DFT results

Within DFT-LDA, Ruddlesden–Popper TiLaKO₄ is found to have a volume of 13.5 Å³/atom. When TiLaKO4 (P4/nmm) is measured, the volume is 14.20 Å³/atom (298 K, diffraction).
Within HSEsol, TiHfCs₄Cl₁₂ (R-3m, no. 166) (at 2 GPa) is found to have a calculated band gap of 3.62 eV.
wurtzite InAs (P63mc) (-1% uniaxial strain along [1-100]) was studied in GGA-PBE, where its mean transverse strain equals 0.278 %.
TaNbO5 (P21/m) was studied in r²SCAN, where its energy relative to the P2/m order equals 0.447 meV/atom.
WAlN (P4/nmm) was studied in optB88-vdW, where its density of states within about 0.2 eV of the Fermi level equals 0.279 states/eV per atom.
Ru₃YSi₂ (P6/mmm, no. 191) was studied in r²SCAN, where its density of states within about 0.2 eV of the Fermi level equals 0.859 states/eV per atom.
Within MACE-MPA-0 (machine-learned potential), Al₄VNbSc₂Sb₄ (C222, no. 21) (+1.6% biaxial strain in the (010) plane) is found to have an energy relative to the unstrained cell of 4.999 meV/atom and a mean in-plane stress, positive in tension of 2.426 GPa.
CdCr2Te4 (Fd-3m) was studied in SevenNet-l3i5 (machine-learned potential), where its lowest optical phonon at the zone centre (negative if imaginary) equals 55.15 cm⁻¹.
Sn₄Ni₃Pd (Pm, no. 6) (+1% biaxial strain in the (100) plane) was studied in DFT-LDA (remark: doubtful), where its energy relative to the unstrained cell equals 1.224 meV/atom.
Within GGA-PBE, InMg₅ (P-62m, no. 189) is found to have a volume of 23.0 Å³/atom.
Within r²SCAN, ReMoW₂S₈ (P-6m2, no. 187) (+4.5% shear strain between [1-100] and [0001]) is found to have a density of states within about 0.4 eV of the Fermi level of 0.206 states/eV per atom, a spin polarisation near the Fermi level of 45.86 % and a largest spin moment on one atom of 0.729 μB.
Within GGA-PBEsol, Pt₅Ba (P6/mmm, no. 191) is found to have a density of states within about 0.2 eV of the Fermi level of 0.631 states/eV per atom.
Within PET-OMAD-S (machine-learned potential), B₂NP (P-4m2, no. 115) is found to have a volume of 8.7 Å³/atom.
Within PET-MAD-S 1.6+D3(BJ) (machine-learned potential), double perovskite NbYBa₂O₆ (remark: without LO-TO splitting) is found to have a highest zone-center phonon of 796 cm-1. When it is measured, the highest zone-centre phonon is 806 cm⁻¹ (powder, Raman).
Within GGA-PBEsol, an ultrathin sheet of Na₂H₆SnSe₆ (remark: doubtful) is found to have a hole mass (harmonic mean over directions) of 1.280 m_e.
Within GGA-PBE, K₂Si₄O₉ (P-1, no. 2) (-2.4% uniaxial strain along [100]) is found to have a calculated band gap of 4.76 eV.
Within LDA+SOC, ZrTaCN (P3m1, no. 156) is found to have a density of states within about 0.2 eV of the Fermi level of 0.694 states/eV per atom and a mean Fermi velocity of 2.988 10⁵ m/s.
Within SevenNet-0 (machine-learned potential), Nb₅TaC₆ (P-6, no. 174) (+2% biaxial strain in the (0001) plane, other dimensions held) is found to have an energy relative to the unstrained cell of 18.16 meV/atom and a mean in-plane stress, positive in tension of 11.32 GPa.
An ultrathin sheet of TiW₂S₅Se was studied in GFN1-xTB (tight binding), where its calculated band gap equals 0.24 eV.
Zn2ScAl3O8 (R-3m) was studied in GGA-PBEsol, where its formation energy equals -2.74 eV/atom.
Within GFN1-xTB (tight binding), spinel ZnGa2O4 (Fd-3m) (+2.4% uniaxial strain along [111]) is found to have a volume of 11.8 Å³/atom.
Within PET-OMat-S (machine-learned potential), TaC (P-6m2, no. 187) (on the lattice of TaN) is found to have a bulk modulus of 346 GPa. When unstrained TaC (Fm-3m) is measured, the bulk modulus is 330 GPa.
Within MACE-MPA-0 (machine-learned potential), La3Ni2B2N3 (I4/mmm) is found to have a volume of 14.3 Å³/atom. Measurements on it find a volume of 14.38 Å³/atom (diffraction).
Within HSE, CuAgS (Cmcm, no. 63) (remark: doubtful: the step to a band edge, which was taken from another method's bands, may not hold here) is found to have a calculated band gap of 0.99 eV. When CuAgS (room-temperature orthorhombic (beta), Cmc21) is measured, the band gap is 1.25 eV (powder, 300 K, diffuse reflectance).